First-principles data

SSeZr (space group P2_1/m) was studied in HSE06+D3, where its frequency of the lowest Γ-point optical mode (negative values denote imaginary frequencies) equals 66.21 1/cm.

Within DFT-r2SCAN, AgNiTi2 (space group P4/mmm) is found to have a resistivity ρ at 300 K of 32.1 μΩ·cm.

BiTe2 (space group P-1) was studied in SCAN+rVV10, where its calculated bandgap equals 0.00 eV.

Within DFT (LDA), PbSSeSn (space group R3m) (remark: doubtful: it includes the strain energy of another functional's geometry) is found to have a formation energy from the elements of -0.50 eV atom⁻¹.

Within DFT-r2SCAN, LaPtAs (space group I41md) is found to have a formation energy from the elements of -1.45 eV atom⁻¹.

Within DFT-PBEsol, pyrochlore Lu2V2O7 (space group Fd-3m) (+1.2% uniaxial strain along [110]) (remark: without LO-TO splitting) is found to have a highest-frequency Γ mode without LO–TO splitting of 654 1/cm.

Within DFT-PBEsol, La2O2PSbZn2 (space group P4mm) ([100] axis strained uniaxially by -1.5%) is found to have an average volume per atom of 18.9 Å³/atom.

ordered Ti2Sn0.5Ge0.5AsTe2 (space group I-42m) (at 6 GPa) was studied in r2SCAN+rVV10, where its density of electronic states g(E) within roughly 0.4 eV on either side of the Fermi level equals 0.456 states/eV per atom.

Within HISS, CuGe3La3 (space group Imm2) is found to have a density of electronic states g(E) within roughly 0.2 eV on either side of the Fermi level of 0.705 states/eV per atom.

Within WC, Cl4CsTlZn (space group I4mm) is found to have an average volume per atom of 28.7 Å³/atom.

Within RS-DDH, vacancy-ordered double perovskite Cl6Rb2Zr is found to have a calculated direct band gap of 6.535 eV.

In experiments on unstrained In2O3 (Ia-3), the band gap is 2.95 eV (ceramic, diffuse reflectance). In2O3 (space group C2/m) (on the lattice of Sc2O3) was studied in DFT-HSE06, where its calculated bandgap equals 2.78 eV.

BaGaH5 (space group P21) was studied in DFT-PBEsol, where its frequency of the lowest Γ-point optical mode (negative values denote imaginary frequencies) equals -55.30 1/cm, its ε∞ (isotropic average) equals 4.403 and its mean long-wavelength refractive index equals 2.098.

CuBC4N4 (space group P-43m) (-3% uniaxial strain along [001]) was studied in DFT-r2SCAN (remark: without LO-TO splitting), where its highest-frequency Γ mode without LO–TO splitting equals 2316 1/cm.

Al3C3TaZr5 (space group Cm) was studied in DFT-PBEsol, where its formation energy from the elements equals -0.69 eV atom⁻¹.

CaIn5Li (space group P4/mmm) (same cell size and shape as CaZnIn5) was studied in WC, where its density of electronic states g(E) within roughly 0.2 eV on either side of the Fermi level equals 0.486 states/eV per atom.

PbTa3 (space group Cmcm) was studied in PET-OMat-S (machine-learned potential), where its average volume per atom equals 19.7 Å³/atom.

Within DFT-HSE06, ordered PbS0.25Se0.5Te0.25 (space group P4/mmm) is found to have a calculated bandgap of 0.56 eV.

CGe2 (space group I-4m2) was studied in DFT-PBEsol (remark: without LO-TO splitting), where its highest-frequency Γ mode without LO–TO splitting equals 633 1/cm.

Within DFT-r2SCAN, InKO6Si2 (space group C2/c) is found to have a static relative permittivity of 6.9.

Experiment gives MnNiO3 (rhombohedral, R-3) a band gap of 2.2 eV (nanostructure, UV-visible absorption). Within DFT-HSE06, ilmenite-type MnNiO3 ((0001) plane strained biaxially by -2%) is found to have a calculated bandgap of 3.58 eV.

ordered GaTe0.5S0.5 (space group R3m) (at 2 GPa) was studied in PBEsol on HSE06 bands+SOC, where its isotropically averaged electron mobility μe at 300 K equals 774.2 cm²/Vs, its ab-plane electron mobility μe at T = 300 K equals 636.9 cm²/Vs, its c-axis electron mobility μn (300 K) equals 1049 cm²/Vs, its directionally averaged hole mobility at 300 K equals 138.4 cm²/Vs, its hole mobility in the ab plane at 300 K equals 172.5 cm²/Vs and its hole mobility parallel to c at T = 300 K equals 70.10 cm²/Vs.

ZrWS3Te (space group P3m1) was studied in vdW-DF2, where its stiffness matrix element C33 equals 34.12 GPa, its stiffness matrix element C44 equals 4.89 GPa and its ν (Hill average) equals 0.297.

Experiment gives unstrained Cu2O (Pn-3m) a band gap of 2.0 eV (0 K). Within HSE12s, cuprite Cu2O ([111] axis strained uniaxially by +1.5%) is found to have a calculated bandgap of 2.27 eV.